Computed values

Calculations on zinc-blende silver bromide (+1.5% (001) biaxial strain) with PBEsol+D3(BJ) yield a hole effective mass m$_h$* harmonically averaged over directions of 0.442 mₑ, a total energy per atom referenced to zero strain of 0.089 meV per atom and an average in-plane normal stress (+ tensile, − compressive) of 0.045 GPa. Experiment gives unstrained AgBr (Fm-3m) a hole mass of 0.79 m_e (single crystal, polaron mass; one of two values from band anisotropy, cyclotron resonance).
With SevenNet-l3i5 (machine-learned potential), we obtain for ordered Sn$_{0.25}$Si$_{0.75}$ (space group P-4m2, #115) an incompressibility of 62 GPa.
With PET-OMat-S (machine-learned potential), we obtain for TiSiO$_4$ (titanium orthosilicate) (space group Cmmm, #65) (-1.6% (010) biaxial strain) a lowest Γ-point phonon frequency excluding acoustic modes (imaginary reported as negative) of 149.0 1/cm.
Calculations on hcp iridium (space group P6$_3$/mmc, #194) (+3% (11-20) biaxial strain) with MACE-MPA-0 (machine-learned potential) yield a volume per atom of 15.0 Å³/atom. Experiment gives unstrained Ir (Fm-3m) a volume of 14.15 Å³/atom (diffraction).
Calculations on O$_2$SSr$_3$ (space group P-3m1, #164) with DFT (PBEsol) yield a heat of formation of -2.53 eV per atom.
With MACE-MPA-0+D3(BJ) (machine-learned potential), we obtain for Cs2HgF4 (space group I4/mmm) (+3% biaxial strain in the (001) plane, other dimensions held) a total energy per atom referenced to zero strain of 8.933 meV per atom and an average in-plane normal stress (+ tensile, − compressive) of 1.956 GPa.
Calculations on AlB$_3$N$_4$ (space group P-6m2, #187) (pressure: 8 GPa) with rev-vdW-DF2 yield an average DOS within approximately ±0.4 eV of the Fermi level of 0.172 states/eV per atom.
With rigid-ion Morse (force field), we obtain for ordered Mg$_{0.75}$Zn$_{0.25}$O (space group C2/m, #12) (C2/m-type order, 46% pairs of dissimilar atoms) a volume per atom of 9.4 Å³/atom.
Calculations on ReO3-type tungsten trioxide with revPBE yield a theoretical lowest direct band-gap energy E$_{dir}$ of 1.702 eV. Measurements on WO3 (P21/c) find a smallest direct gap of 3.5 eV (direct optical gap, photoelectrochemical).
Calculations on ordered W$_{0.5}$Mo$_{0.5}$Te$_2$ (space group P-6m2, #187) with TASK yield a theoretical energy gap of 1.00 eV.
Calculations on a sheet of CuF2 with HSEsol yield a maximum atom-resolved spin moment of 0.803 μB.
With PET-OMat-S+D3(BJ) (machine-learned potential), we obtain for O$_2$Rb$_2$Sn (space group P2$_1$2$_1$2$_1$, #19) (-1% (001) biaxial strain) a lowest Γ-point phonon frequency excluding acoustic modes (imaginary reported as negative) of 39.78 1/cm.
With rVV10, we obtain for NbO$_8$Ti$_3$ (space group P2/m, #10) (-3% (100) biaxial strain) a volume per atom of 10.8 Å³/atom.
Calculations on zinc-blende ScN (space group F-43m) with DFT (PBEsol) yield a theoretical energy gap of 2.36 eV. As measured, ScN (rock salt, Fm-3m) has a band gap of 1.2 eV (ARPES).
Calculations on ordered InP$_{0.5}$Sb$_{0.5}$ (space group P-4m2, #115) with SevenNet-0 (machine-learned potential) yield an incompressibility of 41 GPa.
With rev-vdW-DF2, we obtain for Sn4Pb4C5Ge3 (space group P3m1) a heat of formation of 0.91 eV per atom.
Calculations on CuBiOTe (space group P4/nmm) (+1% biaxial strain in the (001) plane) with DFT-LDA yield an average DOS within approximately ±0.2 eV of the Fermi level of 0.102 states/eV per atom.
With DFT (PBE), we obtain for K$_2$SeBr$_6$ (potassium hexabromoselenate) (space group Fm-3m, #225) (uniaxial ε_[110] = +1%, ε$_⊥$ = 0) (remark: doubtful) an effective mass of electrons of 0.40 mₑ.
With DFT (PBEsol), we obtain for Ni$_2$PdRuSi$_4$ (space group Pm, #6) a shortest Ni–neighbor distance in the first coordination shell of 2.319 angstrom and a d$_{max}$ from Ni to its first coordination shell of 2.443 angstrom.
Calculations on cubic boron arsenide with DFT (PBE) yield a volume per atom of 13.9 Å³/atom. In the lab, it shows a volume of 13.63 Å³/atom (diffraction).
With PET-OMat-S (machine-learned potential), we obtain for N$_3$NbTi$_2$ (space group Pmmm, #47) (+1.5% [001]/[010] shear strain) a total energy per atom referenced to zero strain of 0.686 meV per atom and a τ$_{shear}$ of 1.506 GPa.
Calculations on Bi$_2$SnTe$_4$ (space group R-3m, #166) with rev-vdW-DF2 yield a theoretical lowest direct band-gap energy E$_{dir}$ of 0.355 eV.
Calculations on ordered Si$_{0.5}$Ge$_{0.5}$ (space group P3m1, #156) (biaxially strained by +1.6% in the (0001) plane, cell otherwise fixed) with DFT (PBE) yield a total energy per atom referenced to zero strain of 6.588 meV per atom and an average in-plane normal stress (+ tensile, − compressive) of 2.907 GPa.
With PBE+D3(BJ), we obtain for Hf$_3$Se$_8$Te$_2$V$_2$ (space group P3m1, #156) (uniaxial ε_[1-100] = +1.5%, ε$_⊥$ = 0) a magnetic moment per atom of 0.15 μ_B/atom.
With DFT (PBE), we obtain for KLiNb$_2$O$_6$ (space group R3m, #160) (R3m-type order, 40% pairs of dissimilar atoms) a ρ$_{calc}$ of 3.182 g cm⁻³ and an average nearest-neighbor distance ⟨d$_{NN}$⟩ of 1.934 angstrom.
Calculations on K3BiNb2O9 (space group P4mm) (+1.2% biaxial strain in the (001) plane) with rSCAN yield an average DOS within approximately ±0.4 eV of the Fermi level of 0.148 states/eV per atom.
With PET-OMAD-S (machine-learned potential), we obtain for ordered InAs$_{0.75}$P$_{0.25}$ (space group P-43m, #215) a volume per atom of 27.5 Å³/atom.
Calculations on AgBF$_4$ (silver tetrafluoroborate) (space group Cmcm, #63) with DFT (PBE) yield an effective mass of electrons of 0.63 mₑ.
Calculations on C$_2$O$_6$Sn (space group C222, #21) with HSE06@PBE yield a theoretical lowest direct band-gap energy E$_{dir}$ of 4.274 eV.
Calculations on LuNi2B2C (space group I4/mmm) (+1% biaxial strain in the (110) plane) with DFT (PBE) yield an average DOS within approximately ±0.2 eV of the Fermi level of 0.503 states/eV per atom, a total energy per atom referenced to zero strain of 2.558 meV per atom and an average in-plane normal stress (+ tensile, − compressive) of 3.872 GPa.
Calculations on Al$_2$Ni (space group I4/mmm, #139) (-0.5% (001) biaxial strain) with RPBE yield an average DOS within approximately ±0.2 eV of the Fermi level of 0.277 states/eV per atom, a mean Fermi speed of 7.731 10⁵ m/s, a total energy per atom referenced to zero strain of 0.463 meV per atom and an average in-plane normal stress (+ tensile, − compressive) of -0.669 GPa.
Calculations on VO (vanadium monoxide) (space group I4/mmm, #139) (pressure: 2 GPa) with DFT (PBE) yield an average DOS within approximately ±0.4 eV of the Fermi level of 0.570 states/eV per atom and a maximum atom-resolved spin moment of 1.726 μB.